Within r2SCAN+rVV10, HfSnS4 [P-3m1] is found to have a cell volume per atom of 22.7 Å³/atom.
orthorhombic BAl₃P₃As [#25] was studied in TASK, where its calculated minimum direct band gap equals 1.474 eV.
Within DFT-PBEsol, tetragonal ZnSiN₂ [#122] is found to have a bulk modulus K of 211 GPa.
orthorhombic Ag₂ZnIn [#65] was studied in DFT-r2SCAN, where its ΔHf equals 0.04 eV/atom.
zinc-blende GaP [#216] was studied in DFT (LDA), where its ΔHf equals -0.39 eV/atom. Measurements on it find a formation enthalpy of -103.2 kJ/mol (298 K, tin solution calorimetry).
In3GaN2As2 [Amm2] was studied in PET-OMAD-S (machine-learned potential), where its Debye temperature from elastic wave velocities equals 264.3 K.
Within DFT-PBEsol, tetragonal FePtNi₂ [#123] is found to have an elastic constant C12 of 185.6 GPa, an elastic constant C13 of 185.8 GPa, an elastic constant C33 of 326.2 GPa, an elastic constant C44 of 147.3 GPa, a maximum atom-resolved spin moment of 3.032 Bohr magnetons and a νH of 0.297.
Within r2SCAN50, monoclinic CsGaSe₂ [#15] (pressure: 1 GPa) is found to have a calculated minimum direct band gap of 6.140 eV.
Within PET-OMat-S (machine-learned potential), monoclinic InNiO₂ [#12] (remark: doubtful: it relaxed to a cell whose proportions differ from the given one's by over 8%) is found to have a cell volume per atom of 13.3 Å³/atom.
Within optB86b-vdW, ScHf3O2S2 [P3m1] is found to have a ΔHf of -2.06 eV/atom.
Within OFR2, monoclinic BaZnSn [#12] is found to have a calculated band gap Eg of 0.00 eV.
tetragonal Ag₂CuAsTe₄ [#82] ((110)-plane biaxial strain: -1%) was studied in DFT-PBEsol, where its calculated band gap Eg equals 0.00 eV.
monoclinic ScAlO₃ [#11] was studied in PET-OMAD-S (machine-learned potential), where its cell volume per atom equals 11.8 Å³/atom. Experimentally, ScAlO3 (Pnma) has a volume of 9.30 Å³/atom (283 K, diffraction).
Within DFT-PBEsol, rhombohedral Zn₂Ga₂O₅ [#160] ((101̄0)-plane biaxial strain: -3%) (remark: without LO-TO splitting) is found to have a highest optical phonon frequency at Γ of 678 cm⁻¹.
HfNb2Mo [P4/mmm] (+3% shear strain between [001] and [100]) was studied in DFT-HSE06, where its lowest ω_opt(Γ) (< 0 if imaginary) equals 103.1 cm⁻¹.
rhombohedral Ti₂SnC [#160] was studied in DFT-PBEsol, where its ΔHf equals -0.80 eV/atom.
monoclinic Pd₂Ag₃ [#12] was studied in MACE-MPA-0 (machine-learned potential) (remark: without LO-TO splitting), where its highest optical phonon frequency at Γ equals 158 cm⁻¹.
Within PET-OMAD-S (machine-learned potential), tetragonal Ti₂NbN₃ [#139] is found to have a cell volume per atom of 9.7 Å³/atom.
orthorhombic NbCo₅ [#65] was studied in r2SCAN+rVV10, where its total magnetic moment per atom equals 1.08 μ_B/atom.
Within DFT-r2SCAN, trigonal BaSeWO₆ [#143] is found to have an elastic constant C13 of 36.45 GPa, an elastic constant C33 of 46.75 GPa, an elastic constant C44 of 27.46 GPa, a νH of 0.342, a polycrystalline P-wave velocity of 3.554 km s⁻¹ and a speed of sound (shear waves, polycrystal) of 1.742 km s⁻¹.
ZrNbF6 [Fm-3m] was studied in SevenNet-l3i5 (machine-learned potential), where its bulk modulus K equals 86 GPa.
AlSb [F-43m] (-3.6% biaxial strain in the (001) plane) was studied in DFT-HSE06 (remark: without LO-TO splitting), where its highest optical phonon frequency at Γ equals 339 cm⁻¹. In experiments on unstrained AlSb (F-43m), the highest zone-centre phonon is 319 cm⁻¹ (infrared reststrahlen reflectivity).
tetragonal Zr₄GeSi [#97] was studied in rev-vdW-DF2, where its ΔHf equals -0.75 eV/atom.
rhombohedral Cd₄HgSSe₄ [#160] was studied in MN15, where its calculated band gap Eg equals 2.03 eV.